Ti3SnH (space group P4/mmm) by DFT (r2SCAN) → Fermi-level spin polarization magnitude 0.0 %
β-zirconium nitride chloride by r2SCAN+D4 with independent particles and r2SCAN+D4's gap → IPA optical dielectric constant 5.68, polarization anisotropy of the absorption onset 0.02 eV; vs lab value: electronic permittivity = 5 (in the basal plane, optical reflectivity)
AgRh(CO3)2 (space group P6_3/m) by r2SCAN with spin-orbit coupling → valence-band-edge spin splitting calculated with r²SCAN 0.000 meV, Rashba parameter at the VBM (r2SCAN) 0.00 eV Å, r²SCAN spin-splitting energy ΔE at the CBM 0.000 meV, Rashba parameter at the conduction band minimum (r2SCAN) 0.00 eV Å, valley splitting at the valence band maximum (r2SCAN) 0.000 meV
GeSbAsO6 (space group P312) by r2SCAN+rVV10 → formation energy from the elements -1.52 eV per atom
ThMgH6 (space group R-3m) by r2SCAN+rVV10 → formation energy from the elements -0.41 eV per atom
Ca7Hg5O6Br12 (space group Pm) by DFT (r2SCAN) → formation energy from the elements -1.81 eV per atom
In2TeCl6 (space group Fm-3m), gap: HSE06, wavelength: 589, thickness: 500 by an independent-particle absorption spectrum (r2SCAN+rVV10, shifted to HSE06's gap) → calculated absorption onset relative to the band gap 0.18 eV, polarization anisotropy of the absorption onset 0.00 eV, linear absorption coefficient at a wavelength of 589 nm 0.00 per μm, theoretical maximum solar cell efficiency for a film 500 nm thick 2.2 %, Abbe number 11.0
Li4H3 (space group R3m) by r2SCAN, for the best-conducting or the mean polarisation → interband onset energy (interband ε₂ = 1, best-conducting or average polarisation) 4.43 eV, energy ħω_pl of the lowest plasma resonance (highest-conductivity or mean polarisation) 1.98 eV
SrPbI4 (space group Pmc21) by DFT (r2SCAN) → electronic contribution to the dielectric constant 4.86
YAc2ScO6 (space group R3) by DFT (r2SCAN) → net spin moment 0.00 μB per atom
LaRu2Al2B (space group P4/mmm) by DFT (r2SCAN) → electron–phonon coupling constant times mean square phonon energy 181 meV², α²F-weighted log-average phonon energy from r2SCAN 21.0 meV
K2AuSb (space group Cmcm), temperature: 600, doping: 19 by a constant relaxation time in PBEsol → Seebeck coefficient at 600 K and an electron concentration of 10¹⁹ cm⁻³ in the constant relaxation time approximation -283 μV K⁻¹, Seebeck coefficient at 600 K and a hole concentration of 10¹⁹ cm⁻³ in the constant relaxation time approximation 520 μV K⁻¹